When trigonal Ge2SbGaTe5 [No. 156] is calculated with LDA, the mean density of states in a window of roughly ±0.2 eV centred on E_F is 0.282 states/eV per atom.

When orthorhombic cadmium manganite (CdMn2O4) [No. 70] is calculated with revTPSS (remark: doubtful: it includes the strain energy of another functional's geometry), the ΔE_f is -1.51 eV/atom.

When tetragonal ZnPbS2 [No. 129] (pressure: 2 GPa) is calculated with rev-vdW-DF2, the V/N is 23.6 Å³ per atom.

When trigonal In2BPSb2 [No. 156] is calculated with PBE, the V/N is 26.8 Å³ per atom.

When Heusler MnPd2Sb [No. 225] is calculated with PBE, the net magnetization is 1.08 μ_B/atom. In the lab, it shows a net moment of 1.1 μB/atom.

We ran rev-vdW-DF2 on monoclinic Pd2SeS3 [No. 7] and found that its mean density of states in a window of roughly ±0.4 eV centred on E_F is 0.183 states/eV per atom.

We ran PET-MAD-S 1.6+D3(BJ) (machine-learned potential) on AlB3P4 [Imm2] (remark: doubtful: it relaxed to a cell whose proportions differ from the given one's by over 8%) and found that its V/N is 18.0 Å³ per atom.

When tetragonal Co2Ni3Cu3 [No. 99] (under biaxial strain of +2% in the (110) plane) is calculated with PBEsol, the calculated energy band gap is 0.00 eV.

When hexagonal ErCo6Si6 [No. 191] is calculated with PBE, the ΔE_f is -0.57 eV/atom.

We ran PBEsol on tetragonal Mo2ZrCN2 [No. 139] and found that its ρλ along the c-axis is 12.04 10⁻¹⁶ Ω m².

We ran PBE on tetragonal HfZr4O10 [No. 87] (remark: without LO-TO splitting) and found that its highest phonon wavenumber at q = 0 (without LO–TO splitting) is 639 cm⁻¹.

When hexagonal TiNbAlC [No. 187] is calculated with r²SCAN, the mean density of states in a window of roughly ±0.2 eV centred on E_F is 0.328 states/eV per atom.

We ran vdW-DF-cx on Sb2Te3 [R-3m] and found that its bulk modulus is 47 GPa. In the lab, Sb2Te3 (R-3m) shows a bulk modulus of 40 GPa (equation of state with B' = 4.0).

We ran PBE on trigonal nickelous bromide (NiBr2) [No. 164] and found that its net magnetization is 0.66 μ_B/atom.

We ran PBE on NiCu3Al4 [Pmmm] (+3.6% uniaxial strain along [100]) (remark: doubtful: the k-mesh, or the interpolation on it, may be too coarse) and found that its mean density of states in a window of roughly ±0.2 eV centred on E_F is 0.205 states/eV per atom.

When rhombohedral CrHfC2 [No. 166] (in the unit cell of CrNbC2) is calculated with PBE, the net magnetization is 0.34 μ_B/atom.

When rhombohedral Al8C5 [No. 166] is calculated with r²SCAN, the density is 2.950 g/cm^3, the average nearest-neighbor distance is 2.034 Å, the length of lattice vector a is 6.098 Å, the lattice parameter c is 14.46 Å and the avg. 1NN shell distance (Al site) is 2.069 Å.

When HgS [P63mc] (+2.25% biaxial strain in the (0001) plane, other dimensions held) is calculated with Stillinger-Weber (force field), the min. optical phonon freq. at Γ (imag. as negative) is 38.11 cm⁻¹.

When monoclinic Bi4S3Te3 [No. 12] is calculated with r²SCAN (remark: doubtful: it includes the strain energy of another functional's geometry), the ΔE_f is -0.30 eV/atom.

We ran PBEsol on tetragonal lead zirconate titanate 50/50 (Pb2ZrTiO6) [No. 87] and found that its calculated lowest direct band-gap energy E_dir is 2.265 eV.

When rhombohedral GaBP2 [No. 160] (under biaxial strain of +0.8% in the (0001) plane) is calculated with PET-OMat-S (machine-learned potential), the strain energy E_s is 1.350 meV atom⁻¹ and the mean in-plane normal stress in the tension-positive convention is 1.682 GPa.

When CdTiO2Se [P4/mmm] is calculated with PBEsol, the mean density of states in a window of roughly ±0.2 eV centred on E_F is 0.154 states/eV per atom.

When 18H-SiC [P3m1] (+2% biaxial strain in the (11-20) plane, other dimensions held) is calculated with PBEsol, the strain energy E_s is 14.28 meV atom⁻¹ and the mean in-plane normal stress in the tension-positive convention is 10.71 GPa.

When orthorhombic TiNbGe2 [No. 38] is calculated with PBEsol, the V/N is 16.2 Å³ per atom.